Computed values

monoclinic ordered PtS₀.₅Se₁.₅ (P2₁/m, No. 11), -1.5% [001] uniaxial strain / PBE+D3(BJ) / lattice parameter a: 4.858 Å / unit cell dimension b: 7.470 Å / c: 6.350 Å / ρ_calc: 9.501 g/cm^3 / mean nearest-neighbour (NN) spacing: 2.456 Å / minimum distance from Pt to its nearest neighbors: 2.399 Å
In3Al3N4As2 (P3m1), +0.75% biaxial strain in the (0001) plane / r2SCAN meta-GGA / volume: 17.0 A^3/atom
tetragonal TiO₂ (P4₁2₁2, No. 92), under 6 GPa pressure / SevenNet-0 (machine-learned potential) / volume: 11.4 A^3/atom; vs measured: TiO2 (P42/mnm) at ambient pressure: volume = 10.38 Å³/atom (diffraction)
monoclinic P₄O₃S₃ (C2, No. 5) / r2SCAN+D3(BJ)-ATM / orientationally averaged effective hole mass (harmonic average): 1.154 m₀
Heusler LiPd₂Ge / PET-OMAD-S (machine-learned potential) / elastic tensor component C11: 131.3 GPa / elastic tensor component C12: 135.1 GPa / elastic tensor component C44: 71.01 GPa
monoclinic ordered Hf₀.₆Ti₀.₄N (C2/m, No. 12), +1.5% (100) biaxial strain, out-of-plane dimension fixed / DFT (PBE) / density of states within about 0.2 eV of the Fermi energy: 0.404 states/eV per atom / E(ε) − E(0): 8.897 meV per atom / mean in-plane normal stress in the tension-positive convention: 8.334 GPa
tetragonal DyRhIn₅ (P4/mmm, No. 123) / DFT (PBEsol) / volume: 22.2 A^3/atom
Ti2Nb3N5 (C2/m), -1% uniaxial strain along [100] / r2SCAN meta-GGA / lattice parameter a: 10.19 Å / unit cell dimension b: 3.056 Å / c: 7.560 Å / ρ_calc: 7.216 g/cm^3 / mean nearest-neighbour (NN) spacing: 2.135 Å / minimum distance from Nb to its nearest neighbors: 2.169 Å
PbSi3CGe3 (Pmm2) / DFT (PBEsol) / volume: 19.4 A^3/atom
B2 IrAl / r2SCAN meta-GGA / lattice parameter a: 2.994 Å / ρ_calc: 13.56 g/cm^3 / mean nearest-neighbour (NN) spacing: 2.593 Å; vs measured: a = 2.977 Å (B2), density = 13.709 g/cm³ (X-ray)
monoclinic TiPtS₄ (P2/m, No. 10) / PBE+D3(BJ) / arithmetic mean of the Voigt and Reuss shear moduli: 29.80 GPa / VRH-averaged elastic modulus E: 73.65 GPa / Poisson's ratio (Voigt–Reuss–Hill average): 0.236
orthorhombic ordered Na₀.₅Li₀.₅MnO₂ (Imma, No. 74) / PBE+U / volume: 10.2 A^3/atom
monoclinic Sn₂HfGeN₄ (Cm, No. 8) / DFT (PBE) / electron effective mass: 0.53 m₀
2H-ZnS, -3% [112̄0] uniaxial strain / SevenNet-0+D3(BJ) (machine-learned potential) / volume: 19.3 A^3/atom; vs measured: unstrained ZnS (P63mc): volume = 19.81 Å³/atom (diffraction)
matlockite-type BaFCl (P4/nmm), at 4.5 GPa / HSE06@PBE / calculated minimum direct band gap: 6.735 eV
tetragonal HfCoPt₆ (P4/mmm, No. 123) / SevenNet-l3i5 (machine-learned potential) / volume: 15.6 A^3/atom